1. AgGaTe2 (space group I-42d): HSE06 volume per atom 30.9 A^3/atom; vs lab value: volume = 29.51 Å³/atom (diffraction)
2. CsDyCdSe3 (space group Cmcm): HSE06 volume per atom 32.3 A^3/atom; vs lab value: volume = 31.00 Å³/atom (153 K, diffraction)
3. tetragonal thallium monoselenide: r2SCAN volume per atom 29.4 A^3/atom; vs lab value: volume = 28.02 Å³/atom (diffraction)
4. BHf₃Ni₂Rh₃ (space group No. 189): r2SCAN volume per atom 14.1 A^3/atom
5. MgIn2GeN4 (space group Pmn21): r2SCAN volume per atom 13.6 A^3/atom
6. Mg₄Na₃Sn₄ (space group No. 71): r2SCAN+rVV10 volume per atom 26.6 A^3/atom
7. CdO₃Zn₂ (space group No. 36): r2SCAN volume per atom 13.1 A^3/atom
8. olivine-type magnesium thioaluminate: r2SCAN volume per atom 19.1 A^3/atom; vs lab value: volume = 19.10 Å³/atom (diffraction)
9. V3MoC (space group C2/m): PBEsol volume per atom 12.1 A^3/atom
10. RhSbSc (space group No. 62): PBEsol volume per atom 18.7 A^3/atom
11. NSiTi₂ (space group No. 194): r2SCANh volume per atom 12.1 A^3/atom
12. Cu₅InSc₁₂ (space group No. 71): r2SCAN volume per atom 20.6 A^3/atom
13. Br₄₀Hg₇SrTl₂₄ (space group No. 119): HSEsol volume per atom 32.0 A^3/atom
14. MoReV₂ (space group No. 225): r2SCAN volume per atom 14.0 A^3/atom
15. Sn15SiS32 (space group R-3m): r2SCANh volume per atom 23.2 A^3/atom
16. Pr₂O₂Te (praseodymium oxytelluride) (space group No. 139): r2SCAN volume per atom 21.9 A^3/atom; vs lab value: volume = 21.16 Å³/atom (diffraction)
17. Br₆La₃NbO₄ (space group No. 176): r2SCAN+rVV10 volume per atom 22.6 A^3/atom
18. Cl₂GdI (space group No. 12): r2SCAN+rVV10 volume per atom 35.2 A^3/atom
19. TiPt2Cu (space group I4/mmm): r2SCAN+rVV10 volume per atom 14.1 A^3/atom
20. CeMgSn (space group No. 62): PBEsol volume per atom 26.1 A^3/atom
21. CaAl₂O₄ (calcium monoaluminate) (space group No. 182): r2SCAN+rVV10 volume per atom 13.2 A^3/atom; vs lab value: CaAl2O4 (P21/c): volume = 12.73 Å³/atom (diffraction)
22. Bi₂Ga₄SnTe (space group No. 121): HSE06+D3 volume per atom 29.6 A^3/atom
23. FeSi₂ (iron disilicide) (space group No. 64), non-spin-polarized: r2SCAN volume per atom 12.2 A^3/atom; vs lab value: FeSi2 (Cmce): volume = 12.54 Å³/atom (diffraction)
24. S₆Sb₃Y (space group No. 11): r2SCAN+rVV10 volume per atom 24.4 A^3/atom